GGA-PBEsol gives Sr2Bi2NiTe2O12 (R-3) a mean atomic volume of 13 Å³ per atom. LDA predicts that SnPtS2Se2 (C2/m, No. 12) (remark: doubtful: it relaxed to a cell whose proportions differ from the given one's by over 8%) has a mean atomic volume of 20 Å³ per atom. Stillinger-Weber (force field) gives Cd8S6TeSe (Pm) a mean atomic volume of 26 Å³ per atom. r²SCAN gives ordered Hf0.25Zr0.75CoZn (Cm, No. 8) a mean atomic volume of 15 Å³ per atom. GGA-PBEsol predicts that AgHgSI (P2_12_12_1, No. 19) has a mean atomic volume of 28 Å³ per atom. In the lab, AgHgSI (Pmma) shows a volume of 29.06 Å³/atom (diffraction). HSE gives CaS2 (Immm) a mean atomic volume of 24 Å³ per atom. GGA-PBEsol predicts that Cu2GaAsSe4 (I-42m) has a mean atomic volume of 23 Å³ per atom. r²SCAN predicts that BaAgP (P6_3/mmc, No. 194) has a mean atomic volume of 26 Å³ per atom. In experiments on it, the volume is 25.76 Å³/atom (diffraction). GGA-PBEsol predicts that Mg2RuIn (P63/mmc) has a mean atomic volume of 19 Å³ per atom. revTPSS predicts that YNbSe4 (I4_1/a, No. 88) has a mean atomic volume of 26 Å³ per atom. rev-vdW-DF2 predicts that HfZrI2Br2Cl2 (C2) has a mean atomic volume of 32 Å³ per atom. r²SCAN gives Al2Te3 (I41md) a mean atomic volume of 36 Å³ per atom. r²SCAN gives MgY2CoO6 (R-3, No. 148) a mean atomic volume of 11 Å³ per atom. PET-MAD-S 1.6 (machine-learned potential) gives Ir3InAl2 (P4/mmm, No. 123) a mean atomic volume of 15 Å³ per atom. PET-MAD-S 1.6 (machine-learned potential) predicts that Y6C2N (C2/m) has a mean atomic volume of 23 Å³ per atom. PET-OMat-S (machine-learned potential) predicts that ordered Cd0.75Zn0.25Se (I-42m, No. 121) has a mean atomic volume of 28 Å³ per atom.